Computed values

In6P4AsSb in P3m1 (under 1.5 GPa pressure) was studied in DFT (r2SCAN), where its volume equals 27 Å³ per atom.
orthorhombic CuSrO2 was studied in DFT (r2SCAN), where its volume equals 14 Å³ per atom.
Within DFT (r2SCAN), AuPd3Lu in P1 is found to have a volume of 17 Å³ per atom.
α-CF4 in C2/c (at 2 GPa) was studied in PET-OMAD-S+D3(BJ) (machine-learned potential), where its volume equals 11 Å³ per atom. When CF4 (C2/c) at ambient pressure is measured, the volume is 13.28 Å³/atom (diffraction).
Within SevenNet-0 (machine-learned potential), TiMnIr6 in P-6m2 is found to have a volume of 14 Å³ per atom.
Al2NiCo2IrMn2 in Imma was studied in SevenNet-l3i5 (machine-learned potential), where its volume equals 13 Å³ per atom.
Within MACE-MPA-0 (machine-learned potential), Mo3Ta5N8 in Amm2 is found to have a volume of 11 Å³ per atom.
CuSrO6I in P-31c was studied in DFT-PBEsol, where its volume equals 14 Å³ per atom.
Pb3SeTe2 in C2/c was studied in DFT-PBEsol, where its volume equals 32 Å³ per atom.
GaNi6Ta in P4/mmm was studied in PET-OMat-S (machine-learned potential), where its volume equals 12 Å³ per atom.
Ga2AlCu4BS8 in C2 was studied in DFT (r2SCAN), where its volume equals 17 Å³ per atom.
Within DFT-PBEsol, RbLiPtF6 in P-31m is found to have a volume of 16 Å³ per atom.
Within SOGGA11, Bi2ZnZr6 in P-62m is found to have a volume of 23 Å³ per atom.
Within DFT-PBEsol, PdCo4Fe3 in Pm is found to have a volume of 11 Å³ per atom.
Within HSEsol, ScAg5 in C2/m (+2% biaxial strain in the (010) plane) is found to have a volume of 18 Å³ per atom.
In3Ni2 in P-3m1 was studied in CHGNet 0.3.0 (machine-learned potential), where its volume equals 18 Å³ per atom. Experiment gives it a volume of 17.65 Å³/atom (diffraction).